[DFT (r2SCAN)] HfAgZn in I4mm, neutral H interstitial, 27-atom cell: near-Fermi-level density of states (DOS, window half-width ≈ 0.4 eV) = 0.641 states/eV per atom
[hybrid DFT (HSE06)] orthorhombic Ge6Ta5V5 in Amm2, substitutional Ga impurity at the Ge site (Ga_Ge) (site 2 of 4), substitution level 1/12: near-Fermi-level density of states (DOS, window half-width ≈ 0.4 eV) = 0.396 states/eV per atom
[DFT (LDA)] Rb3NbSe3Te in Cmc21 (remark: doubtful: it includes the strain energy of another functional's geometry): enthalpy of formation = -1.08 eV atom⁻¹
[hybrid DFT (HSE06)] orthorhombic Al2GeSnSr3 in Imm2, (100) slab, film thickness 4.3 Å (remark: doubtful: it includes the strain energy of another functional's geometry): E_surf = 0.78 J/m²
[PBEsol+DMFT] orthorhombic BaO5RhSr2 in Immm: largest lasting magnetic moment of any d shell in the paramagnetic regime = 0.520 μB, instantaneous d-shell moment (maximum over sites) = 1.385 μB, QP mass enhancement = 1.603
[vdW-DF3-opt2] monoclinic Mo7W5 in P2/m, substitutional Pb impurity at the Mo site (PbMo) (site 4 of 4), substitution level 1/14 (remark: doubtful: it includes the strain energy of another functional's geometry): substitutional energy = 2.97 eV
[DFT (PBEsol)] rhombohedral C2Ga13 in R-3m: incompressibility = 73 GPa
[vdW-DF3-opt1] orthorhombic Al3Cu2RhSc2Zr in Amm2 (remark: doubtful: it includes the strain energy of another functional's geometry): mixing energy relative to Zr3RhCu2Al3 and Sc3RhCu2Al3 in the P-62m structure = 10.97 meV atom⁻¹
[optPBE-vdW] WMo15 in Cmmm, neutral H interstitial, 32-atom cell, W-rich (remark: doubtful: it includes the strain energy of another functional's geometry): E_f = 0.81 eV
[SevenNet-0 (machine-learned potential)] CaHfZrIr2 in I-4m2: mixing energy relative to CaHf2Ir2 and CaZr2Ir2 in the I4/mmm structure = 1.262 meV atom⁻¹
[rVV10] AgBSe2 in P-1, sheet, 2 layers: electron effective mass m* = 0.35 m₀
[DFT (r2SCAN)] tetragonal MoTa6 in I4/mmm, substitutional Sn impurity at the Ta site (SnTa) (site 2 of 3), substitution level 1/30: substitutional energy = -0.18 eV
[DFT (PBEsol)] triclinic AsGa2In5Sb6 in P1, neutral As-on-Ga antisite (AsGa) (next to 4 Sb), vs. pure elements, 28 atoms/cell: E_f = 1.31 eV
[hybrid DFT (HSE06)] orthorhombic BaClO2Sb in Cmcm, (100) slab, film thickness 8.7 Å: VBM depth below vacuum = 6.30 eV
[hybrid DFT (HSE06)] Na3VO3S in R3c, Nb substituting for V, 1 in 4: computed largest energy gap near the Fermi level = 4.379 eV, computed energy gap between occupied and unoccupied states = 4.379 eV
[MACE-MPA-0 (machine-learned potential)] tetragonal Hg2MgSe5Zn2 in I-4m2: incompressibility = 46 GPa
[hybrid DFT (HSE06)] rhombohedral BCl2O3RbZn2 in R32: length of lattice vector a = 4.978 angstrom, length of lattice vector c = 27.80 angstrom [experiment: a = 4.961, c = 27.221 Å (single crystal, 293 K, single-crystal X-ray diffraction)]
[r²SCAN+D3(BJ)] Sb2SeTe2 in P21/m: enthalpy of formation = -0.16 eV atom⁻¹
[TPSS] rhombohedral In3N7Sc4 in R3: computed largest energy gap near the Fermi level = 1.845 eV, computed energy gap between occupied and unoccupied states = 1.845 eV
[HSE12+SOC] tetragonal Au3Cu2Ge in P4/mmm, (110) slab, film thickness 6.6 Å: computed VBM–CBM gap = 0.00 eV
[hybrid DFT (HSE06)] monoclinic OSi10Sr10 in C2/m: near-Fermi-level density of states (DOS, window half-width ≈ 0.4 eV) = 0.238 states/eV per atom
[rMS-RPBEl] tetragonal SnTiZr2 in P4/mmm, neutral Ti-site vacancy (VTi), vs. pure elements, 32 atoms/cell (remark: doubtful: it includes the strain energy of another functional's geometry): E_f = 1.38 eV
[DFT (PBEsol)] orthorhombic Fe2NiSn3 in Cmmm: length of lattice vector a = 5.152 angstrom, length of lattice vector b = 9.181 angstrom, length of lattice vector c = 4.291 angstrom, density = 8.616 g cm⁻³, mean nearest-neighbour (NN) spacing = 2.590 angstrom, average distance between Ni and its 10 nearest neighbours = 2.621 angstrom
[PET-OMat-S (machine-learned potential)] La2IrPt3Si4 in P-4m2, Pd substituting for Pt (4-fold site), 1 in 12: substitutional energy = 0.37 eV
[hybrid DFT (HSE06)] tetragonal GeK2MgSe4 in I-42m, (001) slab, film thickness 10.0 Å: mean nearest-neighbour (NN) spacing = 2.616 angstrom, vertical distance between the film's topmost and bottommost nuclei = 9.449 angstrom, minimum interatomic distance = 2.333 angstrom
[DFT (PBEsol)] triclinic CuF6Ge in P-1, neutral F-site vacancy (VF) (site 2 of 3), cell size N_atoms = 32: total spin magnetic moment of the cell = 3 μB, maximum local spin moment = 0.646 μB
[HISS] orthorhombic H2KNiO5P in Pmn21, (100) slab, film thickness 11.0 Å: computed VBM–CBM gap = 5.59 eV
[DFT (r2SCAN)] orthorhombic ordered Cd0.6Zn0.4S in Imm2, (100) slab, film thickness 4.0 Å: VBM depth below vacuum = 6.23 eV
[GAM] rhombohedral Co2Cu3Pt3 in R3m, substitutional Ga impurity at the Co site (GaCo) (next to 6 Co and 6 Cu), 25% Ga-doped: near-Fermi-level density of states (DOS, window half-width ≈ 0.4 eV) = 0.836 states/eV per atom, spin polarization near the Fermi level = -38.77 %, total spin magnetic moment of the cell = 6.924 μB, maximum local spin moment = 1.994 μB
[PET-OMat-S (machine-learned potential)] SrCaMg5Ag in Pm: incompressibility = 27 GPa
[DFT (PBEsol)] Cu3AsTe4 in Pmn21: softest optical mode frequency at q = 0 (negative if unstable) = 35.94 cm⁻¹
[DFT (r2SCAN)] tetragonal Rh3Ru in P4/mmm, (110) slab, film thickness 7.5 Å: E_surf = 2.82 J/m²